Formula & Space group & System & Functional & Remark & Result & expt. \\
\hline
Al1 Ba1 Si1 & P-6m2, hexagonal & lattice fixed to that of BaAlGe & PBE+D3(BJ) & - & average DOS within approximately ±0.2 eV of the Fermi level 0.466 states/eV per atom; mean magnitude of the group velocity on the Fermi surface 4.951 10⁵ m/s; Voigt–Reuss–Hill shear modulus 37.20 GPa; Hill Young's modulus E_H 86.70 GPa; elastic stiffness constant C11 106.9 GPa; elastic stiffness constant C12 23.25 GPa & - \\
Au1 Cd1 & P63/mmc, hexagonal & - & DFT-PBEsol & - & average DOS within approximately ±0.2 eV of the Fermi level 0.267 states/eV per atom; mean magnitude of the group velocity on the Fermi surface 11.23 10⁵ m/s; Drude plasma energy ħω_p averaged over directions 7.267 eV; basal-plane Drude plasma energy ħω_p 7.370 eV; Drude plasma energy ħω_p along the c axis 7.057 eV; direction-averaged ρλ 11.77 10⁻¹⁶ Ω m² & - \\
Al1 Na1 Si1 & P4/nmm, tetragonal & - & DFT-PBE & - & average DOS within approximately ±0.2 eV of the Fermi level 0.133 states/eV per atom & - \\
L21 HfPd2Al & - & 16 GPa & DFT (r2SCAN) & - & average DOS within approximately ±0.2 eV of the Fermi level 0.531 states/eV per atom; mean magnitude of the group velocity on the Fermi surface 4.882 10⁵ m/s & - \\
HfNbC2 & R-3m & on the lattice of HfZrC2 & DFT-PBEsol & - & average DOS within approximately ±0.2 eV of the Fermi level 0.338 states/eV per atom; mean magnitude of the group velocity on the Fermi surface 6.080 10⁵ m/s; Drude plasma energy ħω_p averaged over directions 5.453 eV; basal-plane Drude plasma energy ħω_p 5.348 eV; Drude plasma energy ħω_p along the c axis 5.657 eV; direction-averaged ρλ 10.94 10⁻¹⁶ Ω m² & - \\
β-molybdenum diboride & - & +1.5% (0001) biaxial strain, out-of-plane dimension fixed & DFT (r2SCAN) & - & average DOS within approximately ±0.2 eV of the Fermi level 0.303 states/eV per atom; Drude plasma energy ħω_p averaged over directions 6.078 eV; basal-plane Drude plasma energy ħω_p 5.395 eV; Drude plasma energy ħω_p along the c axis 7.254 eV; direction-averaged ρλ 9.286 10⁻¹⁶ Ω m²; basal-plane ρλ 10.98 10⁻¹⁶ Ω m² & - \\
Ga1 Li2 Rh1 & F-43m, cubic & - & DFT-PBEsol & - & average DOS within approximately ±0.2 eV of the Fermi level 0.328 states/eV per atom; mean magnitude of the group velocity on the Fermi surface 7.787 10⁵ m/s; Voigt–Reuss–Hill shear modulus 39.10 GPa; Hill Young's modulus E_H 102.7 GPa; elastic stiffness constant C11 115.7 GPa; elastic stiffness constant C12 79.44 GPa & - \\
L11 PtCu & R-3m, rhombohedral & - & DFT (LDA) & doubtful & average DOS within approximately ±0.2 eV of the Fermi level 0.395 states/eV per atom & - \\
Cu1 In1 Pd2 & P-6m2, hexagonal & lattice fixed to that of Ag2CuIn & r2SCAN+D3(BJ) & doubtful & average DOS within approximately ±0.2 eV of the Fermi level 0.432 states/eV per atom & - \\
Sc2YN3 & I4/mmm & - & DFT (LDA) & - & average DOS within approximately ±0.2 eV of the Fermi level 0.031 states/eV per atom & - \\
CsCl-type PdMg & Pm-3m, cubic & - & DFT-PBEsol & - & average DOS within approximately ±0.2 eV of the Fermi level 0.430 states/eV per atom; Drude plasma energy ħω_p averaged over directions 7.561 eV; direction-averaged ρλ 8.095 10⁻¹⁶ Ω m² & - \\
hexagonal close-packed yttrium & - & - & DFT-PBE & - & average DOS within approximately ±0.2 eV of the Fermi level 1.982 states/eV per atom; mean magnitude of the group velocity on the Fermi surface 2.579 10⁵ m/s; Drude plasma energy ħω_p averaged over directions 3.947 eV; basal-plane Drude plasma energy ħω_p 3.300 eV; Drude plasma energy ħω_p along the c axis 4.995 eV; direction-averaged ρλ 10.40 10⁻¹⁶ Ω m² & - \\
Nb3Ru2Al & P4/mmm & - & DFT (LDA) & - & average DOS within approximately ±0.2 eV of the Fermi level 0.779 states/eV per atom & - \\
Al1 Cu2 Ru1 & F-43m, cubic & lattice fixed to that of NiCu2Al & DFT (r2SCAN) & doubtful & average DOS within approximately ±0.2 eV of the Fermi level 0.304 states/eV per atom & - \\
bcc tantalum & - & +1% (001) biaxial strain, out-of-plane dimension fixed & DFT (r2SCAN) & - & average DOS within approximately ±0.2 eV of the Fermi level 1.280 states/eV per atom; mean magnitude of the group velocity on the Fermi surface 6.039 10⁵ m/s; Drude plasma energy ħω_p averaged over directions 8.658 eV; basal-plane Drude plasma energy ħω_p 8.613 eV; Drude plasma energy ħω_p along the c axis 8.749 eV; direction-averaged ρλ 4.423 10⁻¹⁶ Ω m² & unstrained Ta (Im-3m): plasma energy 7.2 eV (295 K, Drude fit), plasma energy 6.2 eV \\
TiZr3N4 & P4/mmm & - & DFT-PBEsol & - & average DOS within approximately ±0.2 eV of the Fermi level 0.358 states/eV per atom & - \\
Al1 Co2 Ta1 & P4/mmm, tetragonal & - & DFT (LDA) & - & average DOS within approximately ±0.2 eV of the Fermi level 0.688 states/eV per atom; mean magnitude of the group velocity on the Fermi surface 3.863 10⁵ m/s & - \\
B2 LuIr & Pm-3m, cubic & - & LAK & doubtful: the k-mesh, or the interpolation on it, may be too coarse & average DOS within approximately ±0.2 eV of the Fermi level 0.126 states/eV per atom & - \\
K & Fm-3m & - & WC & - & average DOS within approximately ±0.2 eV of the Fermi level 0.758 states/eV per atom; mean magnitude of the group velocity on the Fermi surface 8.093 10⁵ m/s & - \\
WP & P63/mmc & - & DFT-PBEsol & - & average DOS within approximately ±0.2 eV of the Fermi level 0.370 states/eV per atom; mean magnitude of the group velocity on the Fermi surface 7.084 10⁵ m/s; Drude plasma energy ħω_p averaged over directions 6.083 eV; basal-plane Drude plasma energy ħω_p 5.410 eV; Drude plasma energy ħω_p along the c axis 7.244 eV; direction-averaged ρλ 10.16 10⁻¹⁶ Ω m² & - \\
Pt2 Sc1 & Fd-3m, cubic & - & DFT-PBEsol & - & average DOS within approximately ±0.2 eV of the Fermi level 0.824 states/eV per atom; Voigt–Reuss–Hill shear modulus 93.04 GPa; Hill Young's modulus E_H 242.0 GPa; elastic stiffness constant C11 292.2 GPa; elastic stiffness constant C12 157.2 GPa; elastic stiffness constant C44 115.3 GPa & - \\
WMo2 & I4/mmm & - & DFT-PBEsol & - & average DOS within approximately ±0.2 eV of the Fermi level 0.560 states/eV per atom; mean magnitude of the group velocity on the Fermi surface 7.257 10⁵ m/s; Drude plasma energy ħω_p averaged over directions 8.171 eV; basal-plane Drude plasma energy ħω_p 8.171 eV; Drude plasma energy ħω_p along the c axis 8.169 eV; direction-averaged ρλ 6.676 10⁻¹⁶ Ω m² & - \\
B2 YMg & Pm-3m & - & DFT (r2SCAN) & - & average DOS within approximately ±0.2 eV of the Fermi level 1.120 states/eV per atom; mean magnitude of the group velocity on the Fermi surface 3.435 10⁵ m/s; Voigt–Reuss–Hill shear modulus 27.16 GPa; Hill Young's modulus E_H 67.53 GPa; elastic stiffness constant C11 60.46 GPa; elastic stiffness constant C12 35.52 GPa & shear modulus 26.8 GPa (Voigt average from measured stiffnesses), C11 53.3 GPa, C12 36.4 GPa \\
Ag1 Cu2 Ge1 & Fm-3m, cubic & - & MS2 & - & average DOS within approximately ±0.2 eV of the Fermi level 0.234 states/eV per atom; mean magnitude of the group velocity on the Fermi surface 10.03 10⁵ m/s & - \\
C2 Ta1 Ti1 & P4/mmm, tetragonal & - & DFT (r2SCAN) & - & average DOS within approximately ±0.2 eV of the Fermi level 0.281 states/eV per atom; mean magnitude of the group velocity on the Fermi surface 7.388 10⁵ m/s; Voigt–Reuss–Hill shear modulus 230.2 GPa; Hill Young's modulus E_H 551.6 GPa; elastic stiffness constant C11 603.0 GPa; elastic stiffness constant C12 182.0 GPa & - \\
C15 Au2Na & - & lattice fixed to that of Au2Pb & TPSS & - & average DOS within approximately ±0.2 eV of the Fermi level 0.246 states/eV per atom & - \\
cubic trivanadium silicide & - & - & DFT-PBE & - & average DOS within approximately ±0.2 eV of the Fermi level 1.529 states/eV per atom & - \\
C2 Ti1 W1 & P-4m2, tetragonal & - & SCAN & - & average DOS within approximately ±0.2 eV of the Fermi level 0.393 states/eV per atom; mean magnitude of the group velocity on the Fermi surface 5.236 10⁵ m/s & - \\
Ag1 Al3 & P-6m2, hexagonal & - & DFT-PBE & - & average DOS within approximately ±0.2 eV of the Fermi level 0.326 states/eV per atom; mean magnitude of the group velocity on the Fermi surface 10.35 10⁵ m/s & - \\
L12 Zr3Al & - & 4 GPa & DFT (LDA) & - & average DOS within approximately ±0.2 eV of the Fermi level 0.667 states/eV per atom; mean magnitude of the group velocity on the Fermi surface 3.794 10⁵ m/s & - \\
NiCl & Fm-3m & - & DFT-PBEsol & - & average DOS within approximately ±0.2 eV of the Fermi level 0.797 states/eV per atom; mean magnitude of the group velocity on the Fermi surface 3.242 10⁵ m/s; spin polarization near E_F -71.02 %; maximum local spin moment 0.863 μB & - \\
1T-palladium ditelluride & - & -1.5% [11-20] uniaxial strain & DFT-PBEsol & - & average DOS within approximately ±0.2 eV of the Fermi level 0.481 states/eV per atom; mean magnitude of the group velocity on the Fermi surface 6.716 10⁵ m/s; Drude plasma energy ħω_p averaged over directions 5.801 eV; direction-averaged ρλ 12.40 10⁻¹⁶ Ω m²; strain energy per atom 1.329 meV/atom; applied uniaxial stress (σ > 0 for tension) -1.177 GPa & PdTe2 (P-3m1): plasma energy 4.5 eV (roughly, in the basal plane, at a low temperature, from the optical conductivity's spectral weight, on a single crystal) \\